Computed values

## MgZr2O5 (space group Cmcm)
HSE06+BSE results
lowest direct exciton binding energy: 0.858 eV
excitation energy of the lowest-lying bright excitonic state: 5.432 eV
refractive index n at 589 nm with electron-hole interaction: 2.017

## gallium vanadate (GaVO4) (space group I-4)
HSE06+BSE results
lowest direct exciton binding energy: 2.631 eV
excitation energy of the lowest-lying bright excitonic state: 3.083 eV
refractive index n at 589 nm with electron-hole interaction: 1.805

## CsRbS (space group F-43m)
HSE06+BSE results
lowest direct exciton binding energy: 0.670 eV
excitation energy of the lowest-lying bright excitonic state: 2.719 eV
refractive index n at 589 nm with electron-hole interaction: 2.207

## Fr2NaAlF6 (space group Fm-3m)
HSE06+BSE results
lowest direct exciton binding energy: 1.134 eV
refractive index n at 589 nm with electron-hole interaction: 1.599

## Ca2Hf3O8 (space group C2/m), +0.75% shear strain between [100] and [010]
HSE06+BSE results
lowest direct exciton binding energy: 0.801 eV
excitation energy of the lowest-lying bright excitonic state: 5.236 eV
refractive index n at 589 nm with electron-hole interaction: 2.011

## Sr2ThS4 (space group Cmmm)
HSE06+BSE results
remark: doubtful
lowest direct exciton binding energy: 0.584 eV
excitation energy of the lowest-lying bright excitonic state: 3.129 eV
refractive index n at 589 nm with electron-hole interaction: 2.337

## anticotunnite lithium oxide, under biaxial strain of +2.4% in the (001) plane
HSE06+BSE results
lowest direct exciton binding energy: 0.925 eV
excitation energy of the lowest-lying bright excitonic state: 6.316 eV
refractive index n at 589 nm with electron-hole interaction: 1.816
expt.: unstrained Li2O (Fm-3m): refractive index 1.644 (at 589 nm, handbook value)

## In2IClBr4 (space group P1)
HSE06+BSE results
lowest direct exciton binding energy: 1.102 eV

## LaZrNbO6 (space group P312)
HSE06+BSE results
remark: doubtful
lowest direct exciton binding energy: 1.082 eV
excitation energy of the lowest-lying bright excitonic state: 4.432 eV
refractive index n at 589 nm with electron-hole interaction: 2.146

## BaHBrCl (space group Pm), +1% biaxial strain in the (001) plane, other dimensions held
HSE06+BSE results
lowest direct exciton binding energy: 0.726 eV
refractive index n at 589 nm with electron-hole interaction: 1.932

## K3LuBr6 (space group C2/m)
HSE06+BSE results
remark: doubtful
lowest direct exciton binding energy: 1.256 eV
excitation energy of the lowest-lying bright excitonic state: 4.506 eV
refractive index n at 589 nm with electron-hole interaction: 1.891

## PbMgC2O6 (space group R-3), lattice parameters set to BaMgC2O6 values
HSE06+BSE results
lowest direct exciton binding energy: 1.734 eV
excitation energy of the lowest-lying bright excitonic state: 4.605 eV
refractive index n at 589 nm with electron-hole interaction: 1.946

## aluminum niobate (AlNbO4) (space group Pnc2), +2.4% [100] uniaxial strain
HSE06+BSE results
lowest direct exciton binding energy: 0.841 eV
excitation energy of the lowest-lying bright excitonic state: 4.108 eV
refractive index n at 589 nm with electron-hole interaction: 2.288

## BTe (space group P-3m1)
HSE06+BSE results
lowest direct exciton binding energy: 0.171 eV
refractive index n at 589 nm with electron-hole interaction: 3.313

## Mg2PN3 (space group Cmc2_1)
HSE06+BSE results
lowest direct exciton binding energy: 0.612 eV
refractive index n at 589 nm with electron-hole interaction: 2.157

## germanium dioxide (GeO2) (space group C222_1)
HSE06+BSE results
lowest direct exciton binding energy: 1.192 eV
refractive index n at 589 nm with electron-hole interaction: 1.720
expt.: GeO2 (amorphous): refractive index 1.6176 (at 486 nm)